Simulation summary

1. monoclinic Se4 Sn1 W1 (P2/m, no. 10), at 2 GPa: optB88-vdW V/N 24 A^3/atom
2. monoclinic Cs2 O1 S3 Y2 (Pm, no. 6): MS2 V/N 27 A^3/atom
3. hexagonal Al4 As1 P1 S3 (P-6m2, no. 187): PET-OMAD-S (machine-learned potential) V/N 19 A^3/atom
4. cubic As1 Mn1 (Fm-3m, no. 225): GGA-PBEsol V/N 16 A^3/atom; vs experiment: As1 Mn1 (Pnma): volume 16.73 Å³/atom (diffraction)
5. tetragonal Co1 Fe6 Pt1 (P4/mmm, no. 123), -3% uniaxial strain along [110]: MACE-MPA-0 (machine-learned potential) V/N 12 A^3/atom
6. tetragonal La1 Mn2 Na1 O6 (P4/mmm, no. 123), +0.8% uniaxial strain along [110]: GGA-PBEsol (remark: not the ground state) V/N 11 A^3/atom
7. bcc Mo, +1.2% uniaxial strain along [111]: EAM (force field) V/N 16 A^3/atom; vs experiment: unstrained Mo (Im-3m): volume 15.58 Å³/atom (diffraction)
8. trigonal As1 Cl1 Ti1 (P3m1, no. 156), -1% biaxial strain in the (0001) plane: LDA V/N 19 A^3/atom
9. orthorhombic Hf2 O6 Pb1 Sr1 (Pmm2, no. 25), -3% biaxial strain in the (001) plane: MACE-MPA-0 (machine-learned potential) V/N 14 A^3/atom
10. Ga2Al2As3Bi (Pm), +0.5% uniaxial strain along [100]: PBE+D3(BJ) V/N 25 A^3/atom
11. anatase-type ZrO2: rigid-ion Morse (force field) V/N 14 A^3/atom; vs experiment: ZrO2 (P21/c): volume 11.72 Å³/atom (diffraction)
12. alpha-CsCl (Pm-3m), -0.75% biaxial strain in the (001) plane: CHGNet 0.3.0 (machine-learned potential) V/N 37 A^3/atom; vs experiment: unstrained CsCl (Pm-3m): volume 34.84 Å³/atom (diffraction)
13. monoclinic Al1 Ga1 In2 N4 (Pc, no. 7), -0.8% biaxial strain in the (001) plane: GGA-PBE V/N 13 A^3/atom
14. 3C-GaP: PET-MAD-S 1.6 (machine-learned potential) V/N 20 A^3/atom; vs experiment: volume 20.24 Å³/atom (diffraction)
15. monoclinic Ni1 Pd2 Pt1 Si4 (Pm, no. 6), +3% uniaxial strain along [010]: PET-OMAD-S (machine-learned potential) V/N 14 A^3/atom
16. SnSi5 (P3m1): GFN1-xTB (tight binding) V/N 23 A^3/atom
17. trigonal I6 Sc1 V1 (P-31m, no. 162): PBE+D3(BJ) V/N 36 A^3/atom
18. trigonal In1 La1 O3 (P3m1, no. 156): SevenNet-l3i5 (machine-learned potential) V/N 15 A^3/atom; vs experiment: In1 La1 O3 (Pnma): volume 13.97 Å³/atom (295 K, diffraction)
19. Cd2HgSe3 (Imm2): Stillinger-Weber (force field) V/N 28 A^3/atom
20. monoclinic Pt1 Te4 V1 (P2/m, no. 10): MACE-MPA-0 (machine-learned potential) V/N 27 A^3/atom
21. Se (Pm-3m), +2.4% biaxial strain in the (001) plane: PBE+SOC V/N 25 A^3/atom; vs experiment: unstrained Se (P21/c): volume 30.28 Å³/atom (diffraction)
22. Nb4Al3C6 (P63/mmc): GGA-PBEsol V/N 11 A^3/atom
23. rhombohedral Ag1 Cu1 O6 Ta2 (R32, no. 155), +1% uniaxial strain along [0001]: PET-OMat-S (machine-learned potential) V/N 12 A^3/atom
24. ε-Fe3N: SevenNet-l3i5 (machine-learned potential) V/N 10 A^3/atom; vs experiment: volume 10.58 Å³/atom (diffraction)
25. In2GaAlSb4 (R3m), -0.5% uniaxial strain along [11-20]: LDA V/N 31 A^3/atom
26. RuNiCuAl (P4mm): GGA-PBEsol V/N 12 A^3/atom
27. cubic Ag2 Ni1 Sn1 (F-43m, no. 216), -1.5% uniaxial strain along [001]: WC V/N 16 A^3/atom
28. hexagonal Ni1 Pd1 (P-6m2, no. 187): AM05 V/N 13 A^3/atom
29. In5GaP6 (P-4m2), -1% uniaxial strain along [001]: GGA-PBEsol V/N 24 A^3/atom
30. orthorhombic As1 Ca1 I1 Zn1 (Pmm2, no. 25): PBE+D3(BJ) V/N 34 A^3/atom
31. trigonal Cd1 Mg3 O6 Zn2 (P3m1, no. 156): GGA-PBE V/N 13 A^3/atom
32. TiSiC2 (P3m1), at 12 GPa: PET-MAD-S 1.6 (machine-learned potential) V/N 11 A^3/atom